DFT results

[r²SCAN] Ni2AgSn (space group R-3m), under +1.6% of biaxial strain in the (111) plane: density of states within about 0.4 eV of the Fermi energy = 0.570 states/eV per atom
[GGA-PBE] wurtzite GaP (space group P63mc): theoretical max. energy gap near E_F = 1.438 eV, theoretical energy gap between occupied and unoccupied states = 1.438 eV [expt.: GaP (wurtzite, P63mc): band gap = 2.13 eV (nanostructure, 4 K)]
[HSE06@PBE] InAlPAs (space group R3m), (11-20) surface, 8.2 Å film: theoretical E_g (direct) = 2.243 eV
[LAK] ScInAl2N4 (space group R-3m), (11-20) surface plane, 7.7 Å film: workfunction = 4.39 eV
[PBE+D3] GaAlN2 (space group P3m1), neutral Al-on-Ga antisite, under -2% of biaxial strain in the (0001) plane, 36-atom cell, from the pure elements (remark: doubtful: it includes the strain energy of another functional's geometry): defect formation energy = -2.08 eV
[r²SCAN] B27 TiSi, neutral titanium monovacancy (VTi), 32-atom cell, Si-rich: defect formation energy = 1.83 eV
[HSE06@PBE] Na2PtH6 (space group Fm-3m), (110) surface, 10.2 Å film: CBM depth below vacuum = 2.27 eV
[GGA-PBEsol] Pd4S (space group P-421c), (100) surface plane, 5.1 Å film: surface energy γ = 1.21 J/m2
[r²SCAN] Al3B3N3SbP2 (space group P-62m) (remark: doubtful: it includes the strain energy of another functional's geometry): formation energy from the elements = -0.36 eV per atom
[GGA-PBE] WMo2Ni2 (space group C2/m), (100) surface plane, 7.9 Å film: workfunction = 4.30 eV
[GGA-PBEsol] Bh CoPt (space group P-6m2), (11-20) surface, 8.0 Å film: surface energy γ = 2.49 J/m2
[GGA-PBE] TaMoCo2 (space group Pmmm), (110) surface, 4.3 Å film: workfunction = 4.41 eV
[PET-OMat-S (machine-learned potential)] Ge3As4 (space group P-43m), neutral germanium monovacancy (VGe), 28-atom cell, Ge-rich: defect formation energy = 0.65 eV
[GGA-PBE] WAlN2 (space group Cm): ρ = 10.28 g cm⁻³, mean nearest-neighbour distance = 2.050 Å, a = 11.68 Å, lattice parameter b = 2.820 Å, c lattice constant = 7.519 Å, conventional unit cell angle β = 110.8 °
[GGA-PBEsol] CsKNO8I (space group I-4m2) (remark: doubtful: it includes the strain energy of another functional's geometry): formation energy from the elements = -0.52 eV per atom
[PET-OMat-S (machine-learned potential)] InGa2Se3 (space group P3m1), neutral gallium monovacancy (VGa) (site 1 of 4), 36-atom cell, from the pure elements (remark: doubtful: it includes the strain energy of another functional's geometry): defect formation energy = 2.37 eV
[GGA-PBE] SnSi (space group Pmma), (100) surface plane, 4.2 Å film, hydrogen-capped: theoretical VBM–CBM gap = 1.75 eV
[DFT-LDA] C11b NbSi2, neutral niobium monovacancy (VNb), 27-atom cell, Si-rich: defect formation energy = 3.09 eV
[GGA-PBE] InGa2Al2As5 (space group Cm), (010) surface plane, 8.2 Å film: ionization potential (IP) = 5.11 eV
[r²SCAN] Rb2Hf2O5 (space group P4/mmm), neutral hafnium monovacancy (VHf), 36-atom cell (remark: doubtful): total spin magnetic moment of the cell = 3.998 Bohr magnetons
[PBE+D3] ZnAs (space group Pbca), (001) surface, 11.5 Å film (remark: doubtful: it includes the strain energy of another functional's geometry): surface energy γ = 0.69 J/m2
[DFT-LDA] YLuSc2O6 (space group R3) (remark: doubtful: it includes the strain energy of another functional's geometry): formation energy from the elements = -3.82 eV per atom
[GGA-PBE] FeGa3 (space group P42/mnm), germanium substitutional on gallium (GeGa) (3-fold site), 8.33% Ge: total spin magnetic moment of the cell = 0.985 Bohr magnetons, largest local magnetic moment (spin contribution) = 0.311 Bohr magnetons
[SCAN] Ge3Si3N8 (space group Cc), neutral silicon on the germanium site (SiGe) (site 1 of 3), 28-atom cell: theoretical max. energy gap near E_F = 3.679 eV, theoretical energy gap between occupied and unoccupied states = 3.679 eV
[r²SCAN] HfSi2C3 (space group Cmc21), (110) surface, 14.9 Å film: theoretical VBM–CBM gap = 0.67 eV
[GGA-PBEsol] TiTaSi4 (space group F222): formation energy from the elements = -0.63 eV per atom
[GGA-PBEsol] In3PAs2 (space group Imm2), (010) surface plane, 19.0 Å film: ionization potential (IP) = 4.88 eV
[GGA-PBE] Co2GeSi (space group P21), (001) surface plane, 4.6 Å film: mean nearest-neighbour distance = 2.292 Å, film thickness t from the outermost nuclear positions = 3.755 Å, minimum interatomic distance = 2.223 Å
[MACE-MPA-0+D3(BJ) (machine-learned potential)] Sc2InGaO6 (space group P-3m1): cell volume per atom = 12.4 Å3/atom
[GGA-PBEsol] MnIn2O4 (space group Fd-3m), neutral In-on-Mn antisite, 28-atom cell: mean outward relaxation of the nearest neighbours around the defect = 0.045 Å, greatest distance moved by any host atom = 0.045 Å
[SCAN] YAl7N8 (space group Cmmm), carbon substitutional on nitrogen (CN) (site 2 of 3), 6.25% C (remark: doubtful): total spin magnetic moment of the cell = 1 Bohr magnetons
[PBE0@PBE] WMoS4 (space group Cm), 2D sheet, 1 layer: ionization potential (IP) = 6.39 eV